Task: estimate the rigid-ion Morse (force field) result for MgCoO2 (R-3m).
Answer: elastic constant C44 92.55 GPa, Poisson's ratio (Hill average) 0.252, longitudinal speed of sound in a polycrystal 7.651 km/s, transverse speed of sound in a polycrystal 4.408 km/s and elastic Debye temperature 687.1 K

Q: What does GFN1-xTB (tight binding) give for 3R graphite (carbon) (started as R-3m (form 1))?
A: The elastic constant C44 is 1.07 GPa and the Poisson's ratio (Hill average) is 0.246.
In experiments on C (diamond, Fd-3m), the Poisson's ratio is 0.07 (298 K).

Q: What does PET-OMat-S (machine-learned potential) give for CoNiCu2 (P3m1)?
A: The elastic constant C44 is 50.90 GPa, the Poisson's ratio (Hill average) is 0.328, the longitudinal speed of sound in a polycrystal is 5.321 km/s, the transverse speed of sound in a polycrystal is 2.695 km/s and the elastic Debye temperature is 400.7 K.

Task: estimate the GFN1-xTB (tight binding) result for wurtzite InP (P63mc).
Answer: elastic constant C44 20.34 GPa, Poisson's ratio (Hill average) 0.332, Vickers hardness (empirical estimate) 3.870 GPa, longitudinal speed of sound in a polycrystal 4.742 km/s, transverse speed of sound in a polycrystal 2.378 km/s and elastic Debye temperature 265.6 K
Measurements on InP (F-43m) find a Poisson's ratio of 0.36, a longitudinal speed of sound of 4.99 km/s, a transverse speed of sound of 3.08 km/s and a Debye temperature of 422 K (300 K, calorimetric). Measurements on InP (sphalerite, F-43m) find a Knoop hardness of 535 kgf/mm² (H15 load).

Q: What does PET-OMat-S (machine-learned potential) give for BaSn2 (P-3m1)?
A: The elastic constant C44 is 23.81 GPa, the Poisson's ratio (Hill average) is 0.260, the longitudinal speed of sound in a polycrystal is 2.987 km/s, the transverse speed of sound in a polycrystal is 1.702 km/s and the elastic Debye temperature is 169.5 K.

Task: estimate the SevenNet-0 (machine-learned potential) result for Zn2SeTe (P3m1).
Answer: elastic constant C44 11.51 GPa

Task: estimate the r²SCAN result for CoTi (Pm-3m).
Answer: elastic constant C44 91.71 GPa, largest spin moment on one atom 1.392 μB, Poisson's ratio (Hill average) 0.267, longitudinal speed of sound in a polycrystal 6.480 km/s, transverse speed of sound in a polycrystal 3.656 km/s and elastic Debye temperature 510.7 K
Experiment gives it a C44 of 68 GPa (rectangular parallelepiped resonance) and a Debye temperature of 400 K (from elastic constants, quoted from Siethoff).

Q: What does SevenNet-l3i5 (machine-learned potential) give for PbSi4C5 (R3m)?
A: The elastic constant C44 is 83.86 GPa.

Task: estimate the PET-OMAD-S (machine-learned potential) result for NbV4Si3 (I4/mcm).
Answer: elastic constant C44 78.02 GPa, Poisson's ratio (Hill average) 0.265, longitudinal speed of sound in a polycrystal 7.391 km/s, transverse speed of sound in a polycrystal 4.177 km/s and elastic Debye temperature 582.2 K

Task: estimate the GGA-PBEsol result for alpha-tungsten.
Answer: elastic constant C44 145.7 GPa, Poisson's ratio (Hill average) 0.297, longitudinal speed of sound in a polycrystal 5.259 km/s, transverse speed of sound in a polycrystal 2.825 km/s and elastic Debye temperature 376.2 K
In the lab, W (Im-3m) shows a C44 of 152.7 GPa (single crystal, 293 K, ultrasonic), a Poisson's ratio of 0.28 (polycrystal, 295 K), a longitudinal speed of sound of 5183 m/s, or 5.183 km/s, a transverse speed of sound of 2.89 km/s (polycrystal, 295 K) and a Debye temperature of 400 K (low-temperature value).

Q: What does PET-MAD-S 1.6 (machine-learned potential) give for Pb2InVO6 (P4/mmm)?
A: The elastic constant C44 is 19.84 GPa, the Poisson's ratio (Hill average) is 0.369, the longitudinal speed of sound in a polycrystal is 5.042 km/s, the transverse speed of sound in a polycrystal is 2.300 km/s and the elastic Debye temperature is 328.0 K.

Task: estimate the GGA-PBE result for Ga2PAs (R3m) (on the lattice of In2PAs) (remark: doubtful).
Answer: elastic constant C44 27.78 GPa, Poisson's ratio (Hill average) -0.034, longitudinal speed of sound in a polycrystal 3.914 km/s, transverse speed of sound in a polycrystal 2.813 km/s and elastic Debye temperature 298.2 K